Calculated properties

Crystal, Symmetry, Theory, Remark, Result, expt.
CaGe3S4, "Cmcm, orthorhombic", r²SCAN, -, average volume of calcium atoms by Bader partitioning 13.4 Å^3; average volume of germanium atoms by Bader partitioning 18.6 Å^3; average volume of sulfur atoms by Bader partitioning 27.0 Å^3, -
C22H26Br2CuN2O4, P-1, r2SCAN+rVV10, -, net magnetization 0.021 T, -
Gd2Co12P7, "P-6, hexagonal", r²SCAN, -, "Drude plasma frequency 1.41 eV; root mean square (RMS) electron velocity on the Fermi surface 1.63 ×10⁵ m/s; λ × ρ0 46.8 ×10⁻¹⁶ Ω m²; ωp,min 1.36 eV; maximum plasma frequency 1.49 eV; resistivity scaling figure of merit ρλ for the best axis 39.7 ×10⁻¹⁶ Ω m²", -
NZP-type CaTi4(PO4)6, -, r²SCAN, -, Bader partial charge averaged over Ca sites 1.70 e; Bader partial charge averaged over Ti sites 2.47 e; Bader partial charge averaged over P sites 3.91 e; Bader partial charge averaged over O sites -1.46 e, -
Bi5O7(NO3), "P2_1/c, monoclinic", r²SCAN, -, principal component of the electric field gradient at the nitrogen site 0.36 ×10²¹ V/m²; EFG asymmetry parameter η at the N site 0.04; N NQCC (absolute value) 0.177 MHz; highest zero-field quadrupole resonance frequency of the N nuclei 0.135 MHz, -
K3CrF6, "Fm-3m, cubic", r2SCAN+U, elastically unstable, calculated density 2.83 g/cc, -
MgIrGe, P4/nmm, r²SCAN, -, density of states at the Fermi energy including spin-orbit interaction 0.43 per eV per atom, -
C4H16As2N2O8, "P2_1/c, monoclinic", r2SCAN+rVV10, -, formation energy -0.70 eV/atom, -
In3ZrCl7, "Cm, monoclinic", r2SCAN+rVV10, -, computed energy band gap 1.99 eV, -
Ti4ZnGa5, "P4/m, tetragonal", r²SCAN, -, principal component of the electric field gradient at the titanium site 2.52 ×10²¹ V/m²; EFG asymmetry parameter η at the Ti site 0.88; Ti NQCC (absolute value) 15.0 MHz; highest zero-field quadrupole resonance frequency of the Ti nuclei 2.95 MHz; principal component of the electric field gradient at the zinc site -5.20 ×10²¹ V/m²; EFG asymmetry parameter η at the Zn site 0.00, -
Co2Ni3, "I4/mmm, tetragonal", r²SCAN, -, volume scaling exponent of the magnetic moment 0.46; bulk modulus under hydrostatic loading 223 GPa, -
Mg4Ni2In3, "C2/m, monoclinic", r²SCAN, -, shortest Mg–Ni bond length 2.65 Å; shortest Ni–In bond length 2.66 Å, -
V4O7F5, "C2, monoclinic", r2SCAN+U, -, average volume of vanadium atoms by Bader partitioning 6.5 Å^3; average volume of oxygen atoms by Bader partitioning 14.1 Å^3; average volume of fluorine atoms by Bader partitioning 13.3 Å^3, -
LiPdH, "P4/mmm, tetragonal", r²SCAN, -, Pd NQCC (absolute value) 193 MHz; highest zero-field quadrupole resonance frequency of the Pd nuclei 57.8 MHz; principal component of the electric field gradient at the hydrogen site -0.04 ×10²¹ V/m², -
ScZrCS, P63mc, r²SCAN, -, Bader partial charge averaged over Sc sites 1.70 e; Bader partial charge averaged over Zr sites 1.91 e; Bader partial charge averaged over C sites -2.20 e; Bader partial charge averaged over S sites -1.41 e, -
BaSc2Sn2O, P4/mmm, r²SCAN, -, reflectance (λ = 450 nm) 38 %; reflectance (λ = 550 nm) 43 %; reflectance (λ = 633 nm) 41 %; reflectance (λ = 650 nm) 41 %, -
LaRhPtSn2, "P4/nmm, tetragonal", r²SCAN, -, DOS(EF) 0.46 per eV per atom, -
Ba6Mg23In, Fm-3m, r²SCAN, -, net magnetization 0.020 T; spin polarization P at the Fermi energy 11 %, -
RbPbBiO3, "P2_1/m, monoclinic", r²SCAN, -, formation energy -1.36 eV/atom, -
C30H24N10O2, "P-1, triclinic", r2SCAN+rVV10, -, formation energy -0.04 eV/atom, -
Hg5InI, "Imm2, orthorhombic", r²SCAN, -, density of states at the Fermi energy including spin-orbit interaction 0.13 per eV per atom, -
YCrAl11, "C2/m, monoclinic", r²SCAN, -, Bader partial charge averaged over Y sites 1.58 e; Bader partial charge averaged over Cr sites -0.88 e; Bader partial charge averaged over Al sites -0.06 e, -
Mg2TiZn3, P4/mmm, r²SCAN, -, average volume of magnesium atoms by Bader partitioning 6.3 Å^3; average volume of titanium atoms by Bader partitioning 12.5 Å^3; average volume of zinc atoms by Bader partitioning 24.6 Å^3, -
Ba4As, "Fdd2, orthorhombic", r2SCAN+rVV10, -, calculated density 3.75 g/cc, -
Ce4Sb3, "I-43d, cubic", r2SCAN+rVV10, -, Ce magnetic moment 1.32 μB; Sb magnetic moment -0.05 μB, "ordered moment 1.24 μB (for Ce, roughly, at 2 K, by neutron diffraction)"
RuRh2Ga4, "I4/mmm, tetragonal", r²SCAN, -, DOS(EF) 0.51 per eV per atom, -
NaCaBeCl5, "C2/c, monoclinic", r2SCAN+rVV10, -, principal component of the electric field gradient at the sodium site -1.15 ×10²¹ V/m²; EFG asymmetry parameter η at the Na site 0.80; Na NQCC (absolute value) 2.88 MHz; highest zero-field quadrupole resonance frequency of the Na nuclei 1.59 MHz; principal component of the electric field gradient at the calcium site -2.42 ×10²¹ V/m²; EFG asymmetry parameter η at the Ca site 0.53, -
ZnSc2O4 spinel, -, r²SCAN, -, "bulk modulus divided by modulus of rigidity 2.05; longitudinal wave velocity 7.87 km s⁻¹; speed of sound (transverse waves) 4.28 km s⁻¹; mean acoustic wave velocity 4.77 km s⁻¹; θD 623 K; κL,min 1.8 W m⁻¹ K⁻¹", -
FeAl3, Cmcm, r²SCAN, -, formation energy -0.20 eV/atom, FeAl3 (C2/m): formation enthalpy -105 kJ/mol (298 K)
Ca2Rh2Ge, C2/c, r²SCAN, -, bulk elastic modulus 81 GPa, -
Ba2PrRuO6, "C2/m, monoclinic", r²SCAN, -, electron occupation of the 5p subshell per barium atom 5.9; Ba 5p-band center vs. VBM (occupied states) -11.52 eV; electron occupation of the 5d subshell per praseodymium atom 1.5; Pr 5d-band center vs. VBM (occupied states) -3.04 eV; electron occupation of the 4d subshell per ruthenium atom 5.5; Ru 4d-band center vs. VBM (occupied states) -4.07 eV, -
CaLaMg2Sn2, "P-3m1, trigonal", r²SCAN, -, "Drude plasma frequency 3.27 eV; root mean square (RMS) electron velocity on the Fermi surface 5.68 ×10⁵ m/s; λ × ρ0 27.4 ×10⁻¹⁶ Ω m²; ωp,min 1.47 eV; maximum plasma frequency 3.87 eV; resistivity scaling figure of merit ρλ for the best axis 20.1 ×10⁻¹⁶ Ω m²", -